Crystal & Space group & System & Theory & Remark & Result & measured \\
\hline
V2WO8 & Cm & - & DFT-PBEsol & - & hole effective mass (harmonic mean over directions) 1.843 m0; shear modulus (VRH average) 53.04 GPa; isotropic Young's modulus in the Voigt–Reuss–Hill (VRH) scheme 136.1 GPa; Hill-averaged Poisson ratio 0.283; polycrystalline longitudinal elastic wave velocity v_l 5.994 km s⁻¹; polycrystalline transverse sound velocity 3.298 km s⁻¹ & - \\
Cd7Se3Te4 & R3m, #160 & in the Hg7Se3Te4 lattice & PET-MAD-S 1.6 (machine-learned potential) & without LO-TO splitting & highest phonon wavenumber at q = 0 (without LO–TO splitting) 183 cm-1 & - \\
ordered Ga0.5Al0.5As & P3m1, #156 & +1.5% isotropic strain within the (0001) plane & DFT-r2SCAN & - & volume 23.4 Å³ per atom & - \\
AgSc4Zn & P4/mmm, #123 & - & TPSS & - & calculated band-gap energy 0.00 eV & - \\
BaCo2Cu & Cm, #8 & - & HISS & doubtful & volume 23.8 Å³ per atom & - \\
CoHf2 & I4/mcm, #140 & - & DFT-r2SCAN & - & DOS near E_F (about ±0.2 eV) 0.939 states/eV per atom & - \\
AuPd2Zr & I4/mmm, #139 & - & HISS+SOC & - & volume 16.5 Å³ per atom & - \\
ordered AuCd0.5Zn1.5Al0.5Ga0.5S4 & P1, #1 & - & DD-RSH-CAM & - & calculated band-gap energy 2.82 eV & - \\
MgZr3Pt2CuAl2 & Amm2 & - & DFT (LDA) & doubtful: it includes the strain energy of another functional's geometry & formation energy -0.73 eV per atom & - \\
Cl3F3O2W2 & Pm, #6 & - & rVV10 & - & formation energy -1.99 eV per atom & - \\
CdHgZn4S4Se2 & Cm & - & Stillinger-Weber (force field) & - & K_0 72 GPa & - \\
ScInAl2N4 & P2/m & at 2 GPa & PET-MAD-S 1.6 (machine-learned potential) & - & volume 9.9 Å³ per atom & - \\
AuBaCuGe2 & I-4m2, #119 & - & HSE03 & - & DOS near E_F (about ±0.2 eV) 0.329 states/eV per atom & - \\
BeBi2Cs4 & R-3m, #166 & - & PET-OMat-S (machine-learned potential) & - & lowest ω_opt(Γ) (< 0 if imaginary) 20.49 cm-1 & - \\
CuPtZn & I4mm, #107 & - & r2SCAN-L & - & DOS near E_F (about ±0.2 eV) 0.261 states/eV per atom; mean Fermi velocity ⟨v_F⟩ 8.696 10⁵ m/s & - \\
ordered Ba0.8Ca0.2Te & R-3m, #166 & - & DFT-PBEsol & - & static dielectric constant 12.9 & - \\
CdIn2SnO6 & R-3 & - & DFT-r2SCAN & - & calculated band-gap energy 1.50 eV & - \\
Al6RuZn2 & P-62m, #189 & - & PET-OMat-S (machine-learned potential) & - & volume 15.6 Å³ per atom & - \\
InTa3 & Pm-3n, #223 & - & DFT-PBEsol & - & lowest ω_opt(Γ) (< 0 if imaginary) 64.41 cm-1 & - \\
CaCoP2Rh & I-4m2, #119 & - & DFT (LDA) & - & magnetic moment 0.00 μ_B/atom & - \\
CsRbCaCl4 & I4mm & -1.2% biaxial strain in the (001) plane & MS2 & - & volume 34.0 Å³ per atom & - \\
Cs2MgI2Cl2 & I4/mmm & -2.25% uniaxial strain along [100] & DFT (LDA) & without LO-TO splitting & highest phonon wavenumber at q = 0 (without LO–TO splitting) 234 cm-1 & - \\
MgPb3S5Sn & R3m, #160 & in the Pb3CdSnS5 lattice & SCAN & - & calculated direct gap E_g,dir 0.631 eV & - \\
Al2Se5 & I4/m & -1% uniaxial strain along [100] & DFT-r2SCAN & without LO-TO splitting & highest phonon wavenumber at q = 0 (without LO–TO splitting) 415 cm-1 & - \\
ordered Mg0.6Zn0.1Cd0.3 & Cm, #8 & - & DFT-PBEsol & doubtful: it relaxed to a cell whose proportions differ from the given one's by over 8% & volume 21.4 Å³ per atom & - \\
rock-salt quicklime & - & sheared by +3.6% between the [110] and [001] axes & DFT-PBEsol & - & lowest ω_opt(Γ) (< 0 if imaginary) 270.2 cm-1; direction-averaged optical dielectric constant 3.860; static refractive index n(0) averaged over directions 1.965 & unstrained CaO (Fm-3m): refractive index 1.837 (at 600 nm); unstrained CaO (rocksalt, Fm-3m): electronic permittivity 3.33 \\
ordered CdS0.25Se0.75 & R-3m, #166 & - & DFT-HSE06 & - & volume 22.3 Å³ per atom & - \\
BeCa3N2O & P4/mmm, #123 & - & PBEsol on HSE06 bands + SOC & - & isotropically averaged electron mobility μ_e at 300 K 136.0 cm²/(V s); basal-plane electron mobility at 300 K 128.6 cm²/(V s); electron mobility μ_e in the c direction at 300 K 150.6 cm²/(V s) & - \\
AuInNi & Imma, #74 & +1% [010] uniaxial strain & HISS+SOC & - & calculated band-gap energy 0.00 eV & - \\
Ba2RhRuSn2 & P-4m2, #115 & - & DFT-PBEsol & - & lowest ω_opt(Γ) (< 0 if imaginary) 64.95 cm-1 & - \\
AgInAl3 & I4mm & - & DFT-r2SCAN & - & volume 19.6 Å³ per atom & - \\
Sn3Pb6Si & R3m & - & DFT-HSE06 & - & formation energy 0.25 eV per atom & - \\